DFT results

formula & symmetry & system & lab value & method & remark & highest phonon wavenumber at q = 0 (without LO–TO splitting) [cm^-1] \\
\hline
Na2LiAg3C6 & R32 & +2.25% uniaxial strain along [11-20], other dimensions held & - & DFT (PBEsol) & without LO-TO splitting & 1976 \\
alpha-TiPd & - & -1.2% biaxial strain in the (100) plane & - & hybrid DFT (HSE06) & without LO-TO splitting & 251 \\
Ti4C5 & I4/m & - & - & GFN1-xTB (tight binding) & without LO-TO splitting & 512 \\
trigonal selenium & P3_121 & -0.75% uniaxial strain along [1-100] & unstrained Se (trigonal, P3121): highest zone-centre phonon = 237 cm⁻¹ (A1 mode, Raman scattering) & MACE-MPA-0+D3(BJ) (machine-learned potential) & without LO-TO splitting & 205 \\
Ba4AsCl5 & Immm & - & - & DFT (PBEsol) & without LO-TO splitting & 185 \\
Al5PAs3Sb & R3m & - & - & DFT (r2SCAN) & without LO-TO splitting & 436 \\
Ge7C & Amm2 & +1.6% biaxial strain in the (001) plane, other dimensions held & - & PET-MAD-S 1.6 (machine-learned potential) & without LO-TO splitting & 527 \\
In3Ga3N5As & P3m1 & - & - & DFT (PBEsol) & without LO-TO splitting & 697 \\
AgH4MoNSe4 & I-4 & on the lattice of AgH4MoNS4 & - & r²SCAN+D3(BJ) & without LO-TO splitting & 3351 \\
Mg4CuGa & I422 & -3% biaxial strain in the (100) plane & - & PET-MAD-S 1.6 (machine-learned potential) & without LO-TO splitting & 286 \\
Sr2Cd4AlInSi2 & C2 & at 1.5 GPa & - & DFT (PBEsol) & without LO-TO splitting & 333 \\
WGeSi & I4mm & - & - & hybrid DFT (HSE06) & without LO-TO splitting & 392 \\
anatase (titanium dioxide) & - & +1.5% uniaxial strain along [100], other dimensions held & unstrained TiO2 (anatase, I41/amd): highest zone-centre phonon = 639 cm⁻¹ (powder, Raman) & DFT (r2SCAN) & without LO-TO splitting & 619 \\
ScNaTe2 & R3m & - & - & DFT (PBEsol) & without LO-TO splitting & 252 \\
MgHfN2 & R-3m & - & - & DFT (PBEsol) & without LO-TO splitting & 643 \\
silver(II) sulfate (AgSO4) & P-1 & +3% biaxial strain in the (010) plane, other dimensions held & unstrained AgSO4 (beta, monoclinic CuSO4-related, P21/c): highest zone-centre phonon = 1184 cm⁻¹ (powder, Raman spectroscopy) & PET-OMAD-S (machine-learned potential) & without LO-TO splitting & 1067 \\
ZnLaAg2 & R-3m & - & - & DFT (PBEsol) & without LO-TO splitting & 162 \\
Rb2TlI3 & Immm & +1.5% biaxial strain in the (001) plane & - & DFT (PBEsol) & without LO-TO splitting & 80 \\
ZrTaSnS6 & P3m1 & at 1 GPa & - & r²SCAN+D3(BJ) & without LO-TO splitting & 382 \\
TiGe2O6 & P-31m & - & - & DFT-LDA & without LO-TO splitting & 772 \\
Ba4MgTe5 & R-3m & - & - & DFT (PBEsol) & without LO-TO splitting & 198 \\
VNb2 & I4/mmm & - & - & DFT-LDA & without LO-TO splitting & 210 \\
Li2InScSe3S & P1 & - & - & PET-MAD-S 1.6 (machine-learned potential) & without LO-TO splitting & 349 \\
germanium selenide (GeSe) & R-3m & - & GeSe (gamma, hexagonal layered, P63mc): highest zone-centre phonon = 269 cm⁻¹ (Raman spectroscopy) & DFT-LDA & without LO-TO splitting & 257 \\
ZrTi2AgN & P4/mmm & - & - & DFT (PBEsol) & without LO-TO splitting & 634 \\
Hf5Ag & P4/mmm & - & - & HISS & without LO-TO splitting & 149 \\
Mg2YAu2 & I4/mmm & - & - & DFT (PBEsol) & without LO-TO splitting & 334 \\
NiGaSn & F-43m & - & - & DFT (PBEsol) & without LO-TO splitting & 203 \\
Li2InAlSeS3 & P1 & - & - & hybrid DFT (HSE06) & without LO-TO splitting & 432 \\
HfMo2TiN2 & Pm & - & - & DFT (PBEsol) & without LO-TO splitting & 614 \\
B4P2AsSb & Pmm2 & at 15 GPa & - & DFT (PBEsol) & without LO-TO splitting & 817 \\
barium aluminate (BaAl2O4) & C2 & -3.6% uniaxial strain along [001], other dimensions held & - & DFT (PBEsol) & without LO-TO splitting & 939 \\